## Ti6Ga2C (Fm-3m)
r²SCAN results
magnetization M: 0.32 μB per atom

## rhombohedral Mn₃MoHf₂ (R3̄m, rhombohedral)
GGA-PBEsol results
electronic DOS in a window of about ±0.2 eV centered on the Fermi energy: 0.894 states/eV per atom
spin polarization ratio near the Fermi energy: 32.53 %
G_VRH: 68.86 GPa
E_Hill: 185.2 GPa
stiffness matrix element C11: 287.9 GPa
stiffness matrix element C12: 135.7 GPa

## hexagonal MnMg₆As₂ (P6̄2m, hexagonal), +1.5% uniaxial strain along [0001], other dimensions held
HSE results
computed band-gap energy: 0.00 eV

## Cu2UF6 (P321)
HSE results
magnetization M: 0.22 μB per atom

## hexagonal WCoAs₂ (P6₃/mmc, hexagonal)
GGA-PBEsol results
stiffness matrix element C33: 357.0 GPa
stiffness matrix element C44: 155.2 GPa
isotropic Poisson ratio (VRH): 0.277
longitudinal sound velocity vl (polycrystalline): 5.538 km/s
polycrystalline transverse sound velocity: 3.078 km/s
Debye temperature from elastic constants: 417.8 K

## orthorhombic CoFeMn₂ (Amm2, orthorhombic), -1% biaxial strain in the (001) plane
MEAM (force field) results
strain-induced change in total energy: 1.700 meV atom⁻¹
average in-plane stress (σxx + σyy)/2 (tensile > 0): -2.335 GPa

## NbWCoCu (Pmm2)
MS-B86bl results
remark: doubtful: it includes the strain energy of another functional's geometry
ΔHf: 0.13 eV per atom

## tetragonal Mg₃BN₃ (P4/mmm, tetragonal), +0.75% biaxial strain in the (100) plane
GGA-PBEsol results
remark: without LO-TO splitting
highest-frequency Γ mode without LO–TO splitting: 1730 1/cm

## orthorhombic NbTi₂VO₈ (Cmm2, orthorhombic)
optB88-vdW results
magnetization M: 0.17 μB per atom

## orthorhombic Ga₂Co₃Ni₃ (Pmmm, orthorhombic), +3.6% biaxial strain in the (001) plane
DFT-LDA results
electronic DOS in a window of about ±0.2 eV centered on the Fermi energy: 1.170 states/eV per atom
spin polarization ratio near the Fermi energy: -79.47 %
largest atomic spin magnetic moment: 1.466 Bohr magnetons

## orthorhombic Hf₂N₂Se (Immm, orthorhombic)
GGA-PBEsol results
strong-absorption edge at α = 10 × 10⁴ cm⁻¹: 2.930 eV
reflectance at 589 nm: 27.93 %
n at 589 nm: 3.233
k at 589 nm: 0.164
k at 193 nm: 1.536
frequency of the lowest Γ-point optical mode (negative values denote imaginary frequencies): 47.25 1/cm

## BaTiS4 (C2/c)
MGGAC results
computed direct gap Eg,dir: 2.029 eV

## SrAgGe3 (I4mm)
GGA-PBEsol results
average volume per atom: 21.4 A^3/atom

## trigonal Sn₈PtNi₇ (P3̄m1, trigonal)
SevenNet-0 (machine-learned potential) results
bulk modulus B0: 107 GPa

## orthorhombic CS₂ (Pnma, orthorhombic)
r2SCAN+D3(BJ) results
orientationally averaged effective hole mass (harmonic average): 1.603 m₀

## monoclinic NbO₃ (P2₁/m, monoclinic)
rev-vdW-DF2 results
electronic DOS in a window of about ±0.4 eV centered on the Fermi energy: 0.116 states/eV per atom

## orthorhombic Ga₂O₃ (Pbca, orthorhombic)
GW (G0W0@PBE) results
computed band-gap energy: 4.27 eV
measured: Ga2O3 (phase not stated): band gap = 4.8 eV (native surface oxide on Ga)

## trigonal Ni₄NbTa (P3̄m1, trigonal)
r2SCAN+rVV10 results
remark: doubtful: it includes the strain energy of another functional's geometry
ΔHf: -0.20 eV per atom

## monoclinic TaI₃Br (C2/m, monoclinic)
TASK results
remark: doubtful
orientationally averaged effective hole mass (harmonic average): 0.819 m₀

## rhombohedral Cd₆BeTe₇ (R3, rhombohedral)
optPBE-vdW results
ΔHf: -0.42 eV per atom

## trigonal MoW₃S₇Te (P3m1, trigonal)
SOGGA results
orientationally averaged effective hole mass (harmonic average): 1.162 m₀

## monoclinic Sc₅RbTe₄Se₄ (Cm, monoclinic), +1.2% biaxial strain in the (001) plane
HSE results
computed direct gap Eg,dir: 1.579 eV

## monoclinic C₂₆H₁₀F₄S₄ (P2₁/c, monoclinic), at 1.5 GPa
rev-vdW-DF2 results
average volume per atom: 10.4 A^3/atom
measured: C26H10F4S4 (P21/c) at ambient pressure: volume = 11.46 Å³/atom (113 K, diffraction)

## monoclinic Ga₃In₃AsP₅ (Pm, monoclinic)
r²SCAN results
orientationally averaged effective hole mass (harmonic average): 0.255 m₀